Calculated properties

GGA-PBEsol predicts that PbSrF6 (R-3) (remark: doubtful: two programs disagree under PBEsol) has a static dielectric constant of 16.0.
PBEsol+U gives MgBe2ZnS4 (P-42m) a static dielectric constant of 7.9.
GGA-PBEsol predicts that ordered Cd0.5Zn0.5Te (I-42d) (remark: doubtful) has a static dielectric constant of 11.8.
GGA-PBEsol predicts that InAsS4 (I-4) has a static dielectric constant of 10.5.
GGA-PBEsol predicts that NbRb2SeCl5 (I4mm) (under 2 GPa) (remark: doubtful) has a static dielectric constant of 8.2.
r²SCAN gives ordered Zn0.4Cd0.6Te (I-4m2) (remark: doubtful) a static dielectric constant of 10.8.
r²SCAN gives KB2BiO6 (R-3) (at the lattice parameters of KB2SbO6) a static dielectric constant of 7.9.
r2SCAN+D3(BJ) gives BaIBr (Pnma) a static dielectric constant of 8.9. When it is measured, the static permittivity is 9.93 (orthorhombic, capacitance measurement).
GGA-PBEsol predicts that NiScLiSi (F-43m) (remark: doubtful) has a static dielectric constant of 27.6.
r²SCAN gives hexagonal Ga2S3 (-2% (0001) biaxial strain) a static dielectric constant of 9.4. When unstrained Ga2S3 (γ, F-43m) is measured, the static permittivity is 7.5 (298 K, infrared reflectivity).
r2SCAN+D3(BJ)-ATM gives PtSrSeO6 (P312) a static dielectric constant of 9.1.
r2SCAN+D3(BJ) gives Rb2PdS2 (Immm) (on the lattice of K2PdS2) a static dielectric constant of 7.4.
GGA-PBEsol gives Na3Ba2CaP2Bi (Amm2) (remark: doubtful) a static dielectric constant of 27.0.
GGA-PBEsol predicts that NaBeN (Cmce) (remark: doubtful) has a static dielectric constant of 9.4.
GGA-PBEsol gives KHS (P21/m) (-1.2% biaxial strain in the (001) plane) a static dielectric constant of 6.4.
GGA-PBEsol gives ordered Mg0.5Cd0.5S0.25Te0.75 (Cm) (-2.4% (001) biaxial strain) (remark: doubtful) a static dielectric constant of 9.4.